Formula, Space group, System, Theory, Remark, Result, expt.
monoclinic Sn₂HfS₅Se, "Cm, no. 8", -4.5% axial strain in the [001] direction, r2SCANh, -, computed Eg^dir 1.782 eV, -
rhombohedral Cu₃NiMg₂, "R-3m, no. 166", -, PET-OMat-S (machine-learned potential), without LO-TO splitting, maximum zone-center phonon frequency (no LO-TO splitting) 317 cm-1, -
trigonal Zn₂Mg₂S₃Te, "P3m1, no. 156", -, r2SCAN meta-GGA, -, computed Eg^dir 0.674 eV, -
cubic Mg₃AsCl₃, "Pm-3m, no. 221", -, DFT (PBEsol), -, shear modulus (VRH average) 34.80 GPa; Young's modulus E in the Hill approximation 85.67 GPa; elastic stiffness coefficient c11 105.8 GPa; elastic stiffness coefficient c12 26.69 GPa; elastic stiffness coefficient c44 31.95 GPa, -
tetragonal Nb₃C₂, "P4/mbm, no. 127", -, DFT (PBEsol), -, crystallographic density Dx 8.494 g/cm^3; mean distance to the closest neighbouring atom 2.309 Å; lattice constant a 6.133 Å; lattice parameter c 3.147 Å; average first-shell bond length around the C site 2.302 Å, -
monoclinic Li₂B₂STe₂Se, "C2, no. 5", -, DFT (PBEsol), without LO-TO splitting, maximum zone-center phonon frequency (no LO-TO splitting) 635 cm-1, -
Ba4BiTaO8, Cmmm, -, r2SCAN meta-GGA, doubtful, hole effective mass (harmonic mean over directions) 0.671 m_e, -
orthorhombic Ru₄Sr₂Ge₂AsP, "Amm2, no. 38", -, PET-OMAD-S (machine-learned potential), -, formation enthalpy -0.68 eV per atom, -
tetragonal TaTiMg, "P4/nmm, no. 129", -, HSE06 hybrid DFT, -, computed band-gap energy 0.00 eV, -
RbAgZnS2, C2/c, -, PBEsol+D3(BJ), -, volume per atom 22.4 Å³/atom, -
cubic ZnLiP, "F-43m, no. 216", 9 GPa, r2SCAN meta-GGA, -, computed Eg^dir 2.833 eV, -
rhombohedral InGa₃AsBi₃, "R3m, no. 160", -, OFR2, -, computed band-gap energy 0.00 eV, -
cubic ZnCu₃N, "Pm-3m, no. 221", -, DFT (PBEsol), -, bulk elastic modulus 148 GPa, -
trigonal ordered Ga₀.₅Al₀.₅N, "P3m1, no. 156", 12 GPa, DFT (PBEsol), -, hole effective mass (harmonic mean over directions) 0.718 m_e, -
tetragonal Ca₄AsSeSCl, "I-4m2, no. 119", +0.5% axial strain in the [100] direction, DFT-LDA, -, ΔE vs. the undeformed cell 0.232 meV per atom; uniaxial tensile stress (negative in compression) 0.616 GPa, -
tetragonal Mg₃SeTe₂, "I-4m2, no. 119", -, DFT (PBEsol), -, elastic stiffness coefficient c33 47.06 GPa; elastic stiffness coefficient c44 17.58 GPa; ν (Hill average) 0.358; aggregate compressional wave velocity VP 3.928 km/s; transverse elastic wave velocity in the polycrystal 1.848 km/s; Debye temperature from elastic constants 197.5 K, -
rhombohedral Ca₃SiO₅, -, "uniaxial [0001] strain of +1%, laterally clamped", M06-2X, -, computed band-gap energy 7.08 eV, -
trigonal ordered ZnSe₀.₁₂₅Te₀.₈₇₅, "P3m1, no. 156", "biaxial ε∥ = -1%, (10-10) plane", DFT (PBEsol), without LO-TO splitting, maximum zone-center phonon frequency (no LO-TO splitting) 226 cm-1, -
monoclinic Cd₂K₂Cs₂Te₃Se, "C2, no. 5", -, DFT-LDA, doubtful: it includes the strain energy of another functional's geometry, formation enthalpy -0.70 eV per atom, -
trigonal ordered Mg₀.₅Hg₀.₅S, "P3m1, no. 156", -, SevenNet-0 (machine-learned potential), without LO-TO splitting, maximum zone-center phonon frequency (no LO-TO splitting) 327 cm-1, -
trigonal Pd₂ZrO₆, "P-31m, no. 162", -0.5% axial strain in the [1-100] direction, r2SCAN meta-GGA, -, lattice constant a 5.075 Å; lattice parameter c 4.543 Å; crystallographic density Dx 6.538 g/cm^3; mean distance to the closest neighbouring atom 2.001 Å; smallest first-neighbour distance of palladium 1.987 Å; distance from palladium to the furthest atom in its first coordination sphere 1.988 Å, -
monoclinic Al₂SrO₄, "C2, no. 5", "biaxial ε∥ = +0.75%, (010) plane", DD-r2SCANH, -, computed Eg^dir 8.066 eV, unstrained Al2SrO4 (P21): optical gap = 6.5 eV (onset of fundamental absorption in VUV spectra)
Hg3S2Se, P63mc, -, DFT (PBEsol), without LO-TO splitting, maximum zone-center phonon frequency (no LO-TO splitting) 270 cm-1, -
tetragonal CuNa₄KO₂Se, "P4/mmm, no. 123", +1.5% axial strain in the [001] direction, DFT (PBEsol), -, volume per atom 20.8 Å³/atom, -
orthorhombic ordered Al₀.₂₅In₀.₇₅O, "Amm2, no. 38", -, DFT (PBEsol), -, "shear modulus (VRH average) 25.47 GPa; Young's modulus E in the Hill approximation 70.19 GPa; highest Gamma-point phonon wavenumber of the calculated cell 634.2 cm-1; energy of mixing ΔE_mix (reference states: InO and AlO, both in space group I4/mmm) -19.44 meV per atom; ν (Hill average) 0.378; aggregate compressional wave velocity VP 4.902 km/s", -
tetragonal AlN, "P4₂/mnm, no. 136", -3% axial strain in the [110] direction, MEAM (force field), doubtful: it relaxed to a cell whose proportions differ from the given one's by over 8%, volume per atom 10.7 Å³/atom, unstrained AlN (P63mc): volume = 10.43 Å³/atom (diffraction)
orthorhombic Ni₂CoScB₂, "Cccm, no. 66", -, r2SCAN meta-GGA, -, "near-Fermi-level density of states (DOS, window half-width ≈ 0.4 eV) 0.410 states/eV per atom; highest Gamma-point phonon wavenumber of the calculated cell 717.8 cm-1", -
rhombohedral Pb₂AgLiI₆, "R3, no. 146", 2 GPa, r2SCAN meta-GGA, -, lattice constant a 7.675 Å; lattice parameter c 20.77 Å; crystallographic density Dx 6.070 g/cm^3; mean distance to the closest neighbouring atom 2.988 Å; smallest first-neighbour distance of iodine 2.900 Å; distance from iodine to the furthest atom in its first coordination sphere 3.206 Å, -
trigonal Mo₄NbW, "P-3m1, no. 164", -, DFT (PBEsol), doubtful, "near-Fermi-level density of states (DOS, window half-width ≈ 0.2 eV) 0.522 states/eV per atom", -
trigonal ordered Mg₀.₅Zn₀.₅S, "P3m1, no. 156", "ε_biax = +2.4% in the (0001) plane, all other strains zero", PBEsol+U, -, computed Eg^dir 2.365 eV, -
monoclinic TaSrF₇, "P2₁/m, no. 11", -, r2SCAN meta-GGA, -, formation enthalpy -3.83 eV per atom, -
CoPtSe4, P2/m, -3% uniaxial strain along [010], PBEsol+DMFT, -, computed band-gap energy 0.00 eV, -